| Formula | Space group | System | Theory | Result | experiment |
|---|---|---|---|---|---|
| Ti₃Te₄ | C2/m, No. 12 | cell parameters taken from Ga₃Te₄ | DFT (PBEsol) | net spin moment 0.55 μB per atom | - |
| HgCd₆S₇ | R3m, No. 160 | - | PET-OMat-S (machine-learned potential) | bulk modulus K 53 GPa | - |
| YBiO₃ | P3̄m1, No. 164 | - | DFT (PBEsol) | orientationally averaged effective hole mass (harmonic average) 0.921 m_e | - |
| Zr₂CrAg | P4/mmm, No. 123 | +1% equibiaxial strain in (001) | DFT (r2SCAN) | theoretical band gap 0.00 eV | - |
| NaNbO₂ | P6̄m2, No. 187 | - | LAK | V/N 11.5 Å³/atom | NaNbO2 (P63/mmc): volume = 11.01 Å³/atom (diffraction) |
| TiRu2Al5 | Pmmm | - | DFT (LDA) | ΔE_f -0.41 eV per atom | - |
| Cr₃Al | Pm3̄n, No. 223 | - | SevenNet-0 (machine-learned potential) | Voigt–Reuss–Hill shear modulus 60.86 GPa; E_VRH 164.5 GPa; elastic stiffness constant C11 299.4 GPa; elastic stiffness constant C12 127.8 GPa; elastic stiffness constant C44 48.23 GPa; Poisson's ratio from the Hill-averaged bulk and shear moduli 0.352 | - |
| Fr₃HF₂ | P3̄m1, No. 164 | - | PET-MAD-S 1.6+D3(BJ) (machine-learned potential) | V/N 30.0 Å³/atom | - |
| Nb₂Ag | I4/mmm, No. 139 | - | AM05 | D(E) averaged from about 0.2 eV below to about 0.2 eV above E_F 0.711 states/eV per atom; mean magnitude of the group velocity on the Fermi surface 5.178 10⁵ m/s | - |
| LaAu2Si2 | P4/nmm | - | PET-OMat-S (machine-learned potential) | Voigt–Reuss–Hill shear modulus 39.82 GPa; E_VRH 105.9 GPa; elastic stiffness constant C11 145.2 GPa; elastic stiffness constant C12 71.78 GPa; elastic stiffness constant C13 89.27 GPa; elastic stiffness constant C33 147.9 GPa | - |
| Ta₄RhIn | I422, No. 97 | - | DFT (r2SCAN) | V/N 18.1 Å³/atom | - |
| Hf₃S₂Se₂Te₂ | P3m1, No. 156 | +1.8% shear deformation between [11̄00] and [0001] | HSE06+D3(BJ) | D(E) averaged from about 0.2 eV below to about 0.2 eV above E_F 0.084 states/eV per atom | - |
| AgCu₈ | R3̄, No. 148 | - | MACE-MPA-0 (machine-learned potential) | ΔE_f 0.05 eV per atom | - |
| orthorhombic KNbO₃ | - | - | vdW-DF3-opt1 | theoretical minimum direct band gap 2.719 eV | - |
| Ca₈Pd | Fm3̄m, No. 225 | - | DFT (PBEsol) | Voigt–Reuss–Hill shear modulus 10.04 GPa; E_VRH 25.88 GPa; elastic stiffness constant C11 29.87 GPa; elastic stiffness constant C12 15.61 GPa; elastic stiffness constant C44 12.64 GPa | - |
| Nb₃Se₄ | P6₃/m, No. 176 | - | optB88-vdW | D(E) averaged from about 0.4 eV below to about 0.4 eV above E_F 0.470 states/eV per atom | - |